| Formula | Symmetry | System | Theory | Cell volume per atom [Å^3/atom] | measured |
|---|---|---|---|---|---|
| ZnTiF6 | Fm-3m | under biaxial strain of +1.5% in the (001) plane | MS-PBEl | 15.5 | - |
| 2H-SiC | P63mc | -1.5% uniaxial strain along [0001] | SevenNet-0 (machine-learned potential) | 10.4 | unstrained SiC (P63mc): volume 10.34 Å³/atom (diffraction) |
| ordered K1.5Rb0.5AgBi | Pm | - | PBEsol | 35.6 | - |
| MgHgZn2Se4 | P-4m2 | -4.5% biaxial strain in the (001) plane | HSE06 | 24.5 | - |